Calculated properties

When Cd2Hg2Se3S (C2) is calculated with r²SCAN, the highest phonon frequency at q = 0 for the cell used in the calculation is 262.0 cm^-1 and the energy relative to the composition-weighted average of CdHgSe2 and CdHgS2 in their I-42d forms is 2.462 meV/atom.
We ran PBEsol on Lu4NbV3Si4 (I-42m) and found that its volume is 17.8 Å3/atom.
When chalcostibite CuSbS2 (Pnma) (+3.6% uniaxial strain along [100], other dimensions held) is calculated with HSE06, the theoretical direct band gap is 1.650 eV, the energy difference ΔE with respect to the unstrained lattice is 7.706 meV/atom and the stress along the uniaxial loading direction (positive for tension) is 3.121 GPa. When unstrained CuSbS2 (Pnma) is measured, the smallest direct gap is 1.45 eV (powder, diffuse reflectance).
We ran PBEsol on ScN (P-6m2) (remark: without LO-TO splitting) and found that its highest optical phonon frequency at Γ is 330 cm^-1. Measurements on ScN (Fm-3m) find a highest zone-centre phonon of 340.7 cm⁻¹ (film, spectroscopic ellipsometry).
When Sn2Si3 (R3m) is calculated with BEEF-vdW, the formation energy is 0.17 eV/atom.
When Co2CuAl (Fmmm) is calculated with OFR2, the average DOS within approximately ±0.4 eV of the Fermi level is 0.894 states/eV per atom, the spin polarization near the Fermi level is -63.83 % and the largest on-site spin moment is 1.261 Bohr magnetons.
We ran PBEsol on KN3 (R-3m) and found that its hole conductivity effective mass (directional harmonic mean) is 2.176 m0, its Voigt–Reuss–Hill shear modulus is 4.41 GPa, its Hill-averaged Young's modulus is 12.26 GPa, its C11 is 22.31 GPa and its C12 is 10.63 GPa.
We ran r²SCAN on RbKN2F (C2/m) and found that its ρ is 2.858 g/cm^3, its mean distance to the closest neighbouring atom is 2.108 Å, its unit cell dimension a is 14.40 Å, its lattice constant b is 3.884 Å, its lattice parameter c is 7.155 Å and its lattice parameter β (conventional cell) is 95.07 degrees.
When Al8In (I4/mmm) is calculated with WC (remark: doubtful), the average DOS within approximately ±0.2 eV of the Fermi level is 0.386 states/eV per atom.
We ran r²SCAN on HgMnSe2 (R3m) (remark: not the ground state) and found that its volume is 27.6 Å3/atom.
We ran r²SCAN on Ti2PdSb3 (P-4m2) and found that its volume is 20.3 Å3/atom.
When Tl2PBi (I-42d) is calculated with HSE12s+SOC, the theoretical VBM–CBM gap is 0.00 eV.
We ran rVV10 on TiPt2Se5Te (Cm) (at 1.5 GPa) and found that its average DOS within approximately ±0.2 eV of the Fermi level is 0.225 states/eV per atom.
We ran r²SCAN on Sr2Bi2O2Te3 (C2/m) (remark: without LO-TO splitting) and found that its highest optical phonon frequency at Γ is 514 cm^-1.
When RbKCl2 (Fm-3m) is calculated with r²SCAN, the formation energy is -2.19 eV/atom.
When TiSe2 (Pbca) is calculated with MACE-MPA-0 (machine-learned potential), the lowest optical phonon frequency at Γ (imaginary shown as negative) is 61.07 cm^-1.